Calculated properties

Formula & Symmetry & Case & Theory & Remark & Result & measured \\
\hline
Hf3SSe4Te & P3m1 & +0.5% uniaxial strain along [11-20] & rVV10 & - & volume 26.2 Å3/atom & - \\
GaAl3AsP3 & P3m1 & - & MACE-MPA-0 (machine-learned potential) & - & E_f -0.55 eV/atom & - \\
BaPdO3 & P6_3mc & -2.4% strain applied along the [11-20] axis & hybrid DFT (HSE06) & - & computed smallest direct gap 3.513 eV & - \\
NbRuNiAl & F-43m & - & HISS & - & near-Fermi-level density of states (DOS, window half-width ≈ 0.2 eV) 0.620 states/eV per atom; average electron speed at the Fermi level 4.382 10⁵ m/s; elastic tensor component C11 160.0 GPa; elastic tensor component C12 269.0 GPa; elastic tensor component C44 110.3 GPa & - \\
PdAl2F6 & Fm-3m & - & DD-RSH-CAM & - & computed band-gap energy 2.68 eV & - \\
Sr3S2Se & P-3m1 & - & DFT (LDA) & - & lowest Γ-point phonon frequency excluding acoustic modes (imaginary reported as negative) 88.93 cm-1 & - \\
Li3Zn & P4/mmm & - & r2SCAN+SOC & - & volume 17.3 Å3/atom & - \\
Cd6ZnS7 & R3m & - & DFT-PBEsol & - & computed smallest direct gap 1.055 eV & - \\
hexagonal LiO & P63/mmc & - & DFT (r2SCAN) & - & lattice parameter a 3.112 angstrom; lattice parameter c 7.595 angstrom; density 2.392 g cm⁻³; average nearest-neighbor distance 1.783 angstrom & a = 3.183, c = 7.726 Å (diffraction), density 2.3 g/cm³ \\
In2Al2NP3 & Amm2 & -3% biaxial strain in the (001) plane & HISS & - & computed band-gap energy 0.30 eV & - \\
AlBAsSb & Pmm2 & - & HSE12 & doubtful & computed smallest direct gap 0.427 eV & - \\
CeIrSi3 & I4mm & - & LDA (VWN) & - & near-Fermi-level density of states (DOS, window half-width ≈ 0.2 eV) 1.206 states/eV per atom; spin polarisation in the vicinity of the Fermi level 23.49 % & - \\
ScCu4Al & F-43m & - & PET-MAD-S 1.6 (machine-learned potential) & - & G_Hill 59.72 GPa; E_VRH 152.7 GPa; elastic tensor component C11 168.7 GPa; elastic tensor component C12 88.16 GPa; elastic tensor component C44 77.81 GPa; Poisson's ratio from the Hill-averaged bulk and shear moduli 0.279 & - \\
MgGeZn3O5 & Imm2 & - & hybrid DFT (HSE06) & - & computed band-gap energy 0.80 eV & - \\
SrScAs & P4/nmm & - & DFT-PBEsol & - & lowest Γ-point phonon frequency excluding acoustic modes (imaginary reported as negative) 77.31 cm-1 & - \\
HfTa3In8 & I4/mmm & - & DFT-PBEsol & - & near-Fermi-level density of states (DOS, window half-width ≈ 0.4 eV) 0.439 states/eV per atom; G_Hill 38.41 GPa; E_VRH 102.4 GPa; highest zone-center phonon frequency of the computed cell 177.4 cm-1; Poisson's ratio from the Hill-averaged bulk and shear moduli 0.333; speed of sound (longitudinal, polycrystalline) 3.800 km/s & - \\